DFT results

According to SOGGA11, HfN (space group P63/mmc) (P63/mmc before relaxation) has a ΔEf of -1.81 eV atom⁻¹. In the lab, HfN (NaCl type, Fm-3m) shows a formation enthalpy of -369.4 kJ/mol.
At the HISS level, CuAuNiSn2 (space group P3m1) (on the lattice of CuAuAgSn2) shows a calculated bandgap of 0.00 eV.
At the PBEsol level, CuGa4MnSe8 (space group R3m) ((0001) in-plane biaxial strain of +4.5%) shows a unit-cell parameter a of 7.812 Å, a c-axis length of 17.65 Å, a volumetric mass density of 5.495 g cm⁻³, an average distance from each atom to its closest neighbor of 2.495 Å, a shortest Se nearest-neighbour distance of 2.379 Å and a largest Se–ligand distance in the first coordination shell of 2.688 Å.
At the PBEsol level, Mg2Y3Sn (space group P-3m1) shows an average DOS within approximately ±0.2 eV of the Fermi level of 0.741 states/eV per atom.
According to MACE-MPA-0+D3(BJ) (machine-learned potential), ZrS2 (space group P63mc) ((0001) in-plane biaxial strain of -1%) has a V/N of 22.1 Å3/atom.
At the PBEsol level, CaSbO3 (space group C2/m) shows a calculated bandgap of 1.11 eV.
According to HSEsol+SOC, Cu2ZnGeS2Te2 (space group C2) has a calculated bandgap of 0.95 eV.
At the PET-OMat-S (machine-learned potential) level, LiSmSe2 (space group R-3m) shows a ΔEf of -1.68 eV atom⁻¹.
According to r2SCAN, AgAlO2 (space group I-42d) has a V/N of 12.7 Å3/atom. In the lab, AgAlO2 (P63/mmc) shows a volume of 11.09 Å³/atom (diffraction).
At the r²SCAN+SOC level, CaRuC (space group P4/nmm) (at 6 GPa) shows a V/N of 17.2 Å3/atom.
According to r2SCAN, Hg2BeSeTe2 (space group P3m1) has a V/N of 29.3 Å3/atom.
At the HSE06 level, CsCuO (space group I4/mmm) shows a V/N of 25.0 Å3/atom. As measured, CsCuO (Ama2) has a volume of 25.60 Å³/atom (diffraction).
According to MACE-MPA-0 (machine-learned potential), IrNiCu3Al5 (space group P4mm) has a Hill shear modulus of 53.23 GPa, a Young's modulus (Voigt–Reuss–Hill average) of 143.3 GPa, a C11 of 186.2 GPa, a C12 of 138.5 GPa, a C13 of 138.4 GPa and a C33 of 190.5 GPa.
According to PBEsol, Al6As5Sb (space group P3m1) has a frequency of the lowest Γ-point optical mode (negative values denote imaginary frequencies) of 39.03 cm⁻¹.
According to r2SCAN, weberite-type Gd3NbO7 (space group C2221) has a magnetic moment of 1.91 Bohr magnetons per atom.
At the mBEEF level, PbSrPBr (space group R3m) (+1% uniaxial strain along [1-100]) shows a calculated minimum direct band gap of 1.825 eV.
At the sX-LDA level, WGeO4 (space group Pnna) (-2% biaxial strain in the (001) plane) shows a calculated minimum direct band gap of 1.376 eV.
At the r2SCAN level, Al6AsSb5 (space group Pmm2) shows a bulk modulus B0 of 58 GPa.
At the HSE06+D3 level, CS14 (space group R-3m) (under 4 GPa pressure) shows a calculated bandgap of 3.31 eV.
At the PBEsol level, TaNbPd6 (space group P21/m) (under 2 GPa pressure) shows a V/N of 14.8 Å3/atom.
According to PET-OMAD-S (machine-learned potential), NaCl-type SnSe (under 2 GPa pressure) has a V/N of 25.4 Å3/atom. In the lab, SnSe (Fm-3m) at ambient pressure shows a volume of 27.27 Å³/atom (diffraction).
At the PBEsol level, Fe4PtNi (space group P6/mmm) (+1% biaxial strain in the (0001) plane) (remark: doubtful) shows a MAE (positive for easy axis) of -0.346 meV per atom and a uniaxial magnetocrystalline anisotropy constant Ku (positive for easy axis) of -4.769 MJ/m³.
At the r2SCAN level, Hg6S5Se (space group C222) shows a volumetric mass density of 7.505 g cm⁻³, an average distance from each atom to its closest neighbor of 2.574 Å, a unit-cell parameter a of 5.973 Å, a unit-cell parameter b of 17.89 Å, a c-axis length of 5.973 Å and an average distance from the Hg site to its 4 nearest neighbors of 2.586 Å.
According to SevenNet-l3i5 (machine-learned potential), TiNi3 (space group Pmmn) has a bulk modulus B0 of 214 GPa.